Formula  Symmetry  System  Theory  Remark  Result  lab value
Fe2RbCs5O5  Cm, No. 8  -  DFT-r2SCAN  -  largest spin moment on one atom 3.500 μB  -
CrWO6  P4/mmm, No. 123  -  MACE-MPA-0 (machine-learned potential)  -  shear modulus (Hill average) 86.87 GPa; Young's modulus (Hill average) 215.0 GPa; elastic constant C11 420.3 GPa; elastic constant C12 28.54 GPa; elastic constant C13 6.41 GPa; elastic constant C33 318.5 GPa  -
Cu3CSe  Pmmm, No. 47  -  SevenNet-l3i5 (machine-learned potential)  -  shear modulus (Hill average) 27.07 GPa; Young's modulus (Hill average) 73.85 GPa  -
NiCo3Si8  R-3m, No. 166  uniaxial strain ∥ [1-100]: -1%  DFT (LDA)  -  density of states within about 0.4 eV of the Fermi level 0.258 states/eV per atom; energy relative to the unstrained cell 0.830 meV/atom; uniaxial stress, positive in tension -2.205 GPa  -
VCoNiSi6  I4mm  -  DFT-PBEsol  -  density of states within about 0.2 eV of the Fermi level 0.304 states/eV per atom  -
γ-Ge3N4  Fd-3m  -  SCAN  -  volume 9.9 Å³ per atom  -
ilmenite zinc metastannate  -  (0001) plane strained biaxially by +1%  PET-OMat-S (machine-learned potential)  -  lowest optical phonon at the zone centre (negative if imaginary) 108.0 cm⁻¹  -
AlInN2  Cm, No. 8  -  DFT (LDA)  -  hole mass (harmonic mean over directions) 0.422 m_e  -
Hg6S2Se3Te  P3m1  -  Stillinger-Weber (force field)  -  volume 27.9 Å³ per atom  -
zinc metasilicate (ZnSiO3)  C2/m, No. 12  uniaxial strain ∥ [010]: +2%  DFT-PBE  doubtful  hole mass (harmonic mean over directions) 1.918 m_e  -
Mo2WTa2  Fmmm, No. 69  -  DFT-PBEsol  -  density of states within about 0.2 eV of the Fermi level 0.542 states/eV per atom  -
monoclinic hafnium oxide  -  (100) plane strained biaxially by +3%  DFT-PBE  -  lattice constant a 5.057 Å; lattice constant b 5.374 Å; lattice constant c 5.503 Å; density 9.486 g/cm³; strain normal to the (100) plane -2.142 %  HfO2 (P21/c): a = 5.116, b = 5.172, c = 5.295 Å (on the paper's own axes); unstrained HfO2 (monoclinic, baddeleyite type, P21/c): density 10.108 g/cm³ (298 K, X-ray density)
Ru2TaTi  P4/mmm, No. 123  (001) plane strained biaxially by +0.5%  DFT-r2SCAN  -  mean Fermi velocity 3.179 10⁵ m/s; energy relative to the unstrained cell 0.300 meV/atom; mean in-plane stress, positive in tension 0.665 GPa  -
Ti4Si3Ge  Fmmm, No. 69  uniaxial strain ∥ [001]: -1.2%  DFT-r2SCAN  -  lattice constant a 7.312 Å; lattice constant b 7.614 Å; lattice constant c 8.489 Å; density 4.896 g/cm³; mean distance to the nearest neighbour 2.639 Å; shortest distance from Ge to its first shell of neighbours 2.639 Å  -
GeSiO4  P21, No. 4  uniaxial strain ∥ [100]: +1%  PET-OMat-S (machine-learned potential)  -  energy relative to the unstrained cell 0.252 meV/atom; uniaxial stress, positive in tension 0.534 GPa  -
GeSi3  P-4m2, No. 115  -  SevenNet-l3i5 (machine-learned potential)  without LO-TO splitting  top optical phonon 441 cm⁻¹  Si0.75Ge0.25 (diamond-type random alloy, Fd-3m): highest zone-centre phonon 502 cm⁻¹ (film, 300 K, Raman scattering)